Simulation summary

| Formula | Symmetry | Case | experiment | Method | Result |
|---|---|---|---|---|---|
| Pb2CuO2Cl2 | I4/mmm | - | - | rev-vdW-DF2 | density 7.585 g/cm³; mean distance to the nearest neighbour 2.436 Å; lattice constant a 3.984 Å; lattice constant c 16.02 Å; mean distance from the Pb site to its 4 nearest neighbours 2.637 Å |
| Ga₇P₂As₅ | #160 | - | - | r²SCAN | density 4.983 g/cm³; mean distance to the nearest neighbour 2.411 Å; lattice constant a 3.963 Å; lattice constant c 67.96 Å; mean distance from the Ga site to its 4 nearest neighbours 2.427 Å |
| Pb₃Ge₃STe₅ | #47 | - | - | r²SCAN | density 6.950 g/cm³; mean distance to the nearest neighbour 3.065 Å; lattice constant a 4.406 Å; lattice constant b 6.190 Å; lattice constant c 13.22 Å; mean distance from the Ge site to its 6 nearest neighbours 3.112 Å |
| RuIr | #187 | - | - | PBEsol | density 17.77 g/cm³; mean distance to the nearest neighbour 2.666 Å; lattice constant a 2.707 Å; lattice constant c 4.320 Å; mean distance from the Ru site to its 12 nearest neighbours 2.687 Å |
| NbAs (niobium monoarsenide) | #109 | - | density = 7.93 g/cm³ (tetragonal), a = 3.449, c = 11.665 Å | r²SCAN | density 7.925 g/cm³; mean distance to the nearest neighbour 2.624 Å; lattice constant a 3.457 Å; lattice constant c 11.77 Å; mean distance from the As site to its 6 nearest neighbours 2.627 Å |
| SnC (tin monocarbide) | #156 | - | - | rVV10 | density 6.211 g/cm³; mean distance to the nearest neighbour 2.088 Å; lattice constant a 3.190 Å; lattice constant c 11.89 Å; mean distance from the Sn site to its first shell of neighbours 2.174 Å |
| cubic Ag2O | Pn-3m | -1.5% biaxial strain in the (001) plane | unstrained Ag2O (cubic, Pn-3m): density = 7.2 g/cm³ (298 K) | PBEsol | density 7.404 g/cm³; mean distance to the nearest neighbour 2.037 Å; shortest distance from O to its first shell of neighbours 2.037 Å; longest distance from O to its first shell of neighbours 2.037 Å; strain normal to the (001) plane 2.941 % |
| RuAsSb | #31 | - | RuAsSb (loellingite, Pnnm): density = 8.45 g/cm³ (298 K) | PBEsol | density 8.785 g/cm³; mean distance to the nearest neighbour 2.502 Å; lattice constant a 3.079 Å; lattice constant b 6.422 Å; lattice constant c 5.694 Å; mean distance from the Sb site to its 4 nearest neighbours 2.653 Å |